LiBa4AgC2O10 [I-42m] / MACE-MPA-0 (machine-learned potential) (remark: without LO-TO splitting) / highest zone-center phonon frequency 1372 cm⁻¹
Ba<sub>3</sub>SiSe<sub>5</sub> [I4/mcm] / MACE-MPA-0 (machine-learned potential) (remark: without LO-TO splitting) / highest zone-center phonon frequency 429 cm⁻¹
SrCaZnAs<sub>2</sub> [Cmc2<sub>1</sub>], +1.6% biaxial strain in the (100) plane, other dimensions held / HSE06 (remark: without LO-TO splitting) / highest zone-center phonon frequency 245 cm⁻¹
Ca2Cu3Ga [Cm] / PET-OMat-S (machine-learned potential) (remark: without LO-TO splitting) / highest zone-center phonon frequency 208 cm⁻¹
Mg<sub>3</sub>Y<sub>3</sub>RhSi<sub>2</sub> [P-62m] / PBEsol (remark: without LO-TO splitting) / highest zone-center phonon frequency 311 cm⁻¹
BeHg6Se5Te2 [R3m] / SevenNet-l3i5 (machine-learned potential) (remark: without LO-TO splitting) / highest zone-center phonon frequency 472 cm⁻¹
HfTi<sub>2</sub>S<sub>2</sub>Se<sub>4</sub> [P3m1] / r²SCAN+rVV10 (remark: without LO-TO splitting) / highest zone-center phonon frequency 345 cm⁻¹
CuHg<sub>2</sub>GaTe<sub>3</sub>S [Cm], +2.4% biaxial strain in the (001) plane / PET-OMAD-S+D3(BJ) (machine-learned potential) (remark: without LO-TO splitting) / highest zone-center phonon frequency 299 cm⁻¹
K<sub>2</sub>LiYI<sub>6</sub> [Fm-3m] / N12 (remark: without LO-TO splitting) / highest zone-center phonon frequency 195 cm⁻¹
LiAgCl2 [I-42d] / PBEsol (remark: without LO-TO splitting) / highest zone-center phonon frequency 355 cm⁻¹
NbOIBr<sub>2</sub> [C2] / HSE06+D3(BJ) (remark: without LO-TO splitting) / highest zone-center phonon frequency 649 cm⁻¹
Nb<sub>4</sub>CuSn [I422] / HSE06 (remark: without LO-TO splitting) / highest zone-center phonon frequency 298 cm⁻¹
Al<sub>4</sub>P<sub>3</sub>Sb [Amm2] / PET-OMat-S+D3(BJ) (machine-learned potential) (remark: without LO-TO splitting) / highest zone-center phonon frequency 435 cm⁻¹
Cs2BaMnBr6 [P-3m1], on the lattice of Cs2SrMnBr6 / HSE06 (remark: without LO-TO splitting) / highest zone-center phonon frequency 189 cm⁻¹
Li<sub>2</sub>BaCaBi<sub>2</sub> [P-3m1] / vdW-DF3-opt2 (remark: without LO-TO splitting) / highest zone-center phonon frequency 346 cm⁻¹
MoCu3 [Fm-3m] / SevenNet-0 (machine-learned potential) (remark: without LO-TO splitting) / highest zone-center phonon frequency 207 cm⁻¹
CdPbS<sub>2</sub> [R3m] / r2SCAN (remark: without LO-TO splitting) / highest zone-center phonon frequency 288 cm⁻¹
Pb<sub>2</sub>Sb<sub>2</sub>O<sub>4</sub>BrCl [Amm2], -1.6% uniaxial strain along [001] / PBEsol (remark: without LO-TO splitting) / highest zone-center phonon frequency 547 cm⁻¹
Ta3Ni [P4/mmm] / HSE06 (remark: without LO-TO splitting) / highest zone-center phonon frequency 172 cm⁻¹
SnPtS<sub>2</sub>Se<sub>2</sub> [C2/m], -0.8% uniaxial strain along [001] / PET-MAD-S 1.6+D3(BJ) (machine-learned potential) (remark: without LO-TO splitting) / highest zone-center phonon frequency 323 cm⁻¹
CdSnSSe [P-6m2] / r2SCAN (remark: without LO-TO splitting) / highest zone-center phonon frequency 229 cm⁻¹
W<sub>5</sub>Mo [P4/mmm], on the lattice of Nb5Mo / r2SCAN (remark: without LO-TO splitting) / highest zone-center phonon frequency 208 cm⁻¹
MgZr3 [I4/mmm] / PBEsol (remark: without LO-TO splitting) / highest zone-center phonon frequency 270 cm⁻¹
epsilon-InSe [P-6m2] / rev-vdW-DF2 (remark: without LO-TO splitting) / highest zone-center phonon frequency 218 cm⁻¹ [experiment: highest zone-centre phonon = 226 cm⁻¹ (Raman scattering)]